DFT results

r2SCAN gives LaAu3Sn2 [No. 71] a volumetric mass density of 11.38 g/cm3, a decomposition energy (negative if stable) of 39 meV per atom, a cohesive energy of the solid of 3.99 eV/atom and a DOS at the Fermi level of 0.33 per eV per atom. r2SCAN+rVV10 predicts that Ca3Cu2Ge3O12 [Ia-3d] has a volumetric mass density of 4.80 g/cm3, a decomposition energy (negative if stable) of 26 meV per atom and a cohesive energy of the solid of 5.17 eV/atom. HSE06 gives La2TaNb(PO4)4(SO4)2 [No. 1] a theoretical E_gap of 4.22 eV. r2SCAN gives Cu2CdGeTeS3 [No. 8] a volume of 21.8 Å³ per atom. r2SCAN gives the Cu4GaAl3(SO4)8 (11-1) surface [No. 12] an E_surf of 0.45 J m-2. r2SCAN predicts that Mn3FeGe2 [No. 38] has a volumetric mass density of 7.30 g/cm3, a decomposition energy (negative if stable) of 81 meV per atom, a cohesive energy of the solid of 3.77 eV/atom and a DOS at the Fermi level of 0.43 per eV per atom. r2SCAN+rVV10 gives Sc4SiS2 [No. 63] a volumetric mass density of 3.37 g/cm3, a decomposition energy (negative if stable) of 37 meV per atom, a cohesive energy of the solid of 5.49 eV/atom and a DOS at the Fermi level of 0.65 per eV per atom. r2SCAN+rVV10 predicts that Pb4Sb2Te2S5 [No. 166] has a volumetric mass density of 6.87 g/cm3, a decomposition energy (negative if stable) of 8 meV per atom and a cohesive energy of the solid of 3.44 eV/atom. r2SCAN predicts that the Ca5Sn2 (112) surface [No. 66] has an E_surf of 0.63 J m-2. r2SCAN+U gives CaV4O10 [No. 2] (remark: the magnetic order is undecided) a largest atomic magnetic moment of 0.66 μB, a spontaneous magnetization of 0.13 T and a FM stabilisation energy against the most favourable competing order of 0.0 meV per magnetic atom. HSE06 predicts that ZrTi2N4 [No. 63] has a bulk modulus calculated with the HSE06 hybrid functional of 267 GPa, a shear modulus (HSE06) of 176 GPa and a Young's modulus E from the HSE06 hybrid functional of 432 GPa. r2SCAN+rVV10 gives Hg4ZnTeSe4 [No. 119] a net magnetic moment μ of 0.00 μB per atom. Experimentally, CuFeO2 (R-3m) has a volume of 11.41 Å³/atom (diffraction). r2SCAN+U+rVV10 predicts that delafossite CuFeO2 [R-3m] has a volume of 11.3 Å³ per atom. r2SCAN+rVV10 predicts that Sr5Sb3 [P63/mcm] has an average energy of a set of vacancies of 1.19 eV. r2SCAN predicts that the Ba3PdCd3 (20-1) surface [No. 12] has an electron work function of 2.16 eV. r2SCAN predicts that the Nb4Ru (11-20) surface [No. 166] (remark: on (11−20), with the saddle 0.48 eV below the gas) has a dissociative adsorption barrier of gas-phase H2O (r2SCAN) of 0.00 eV.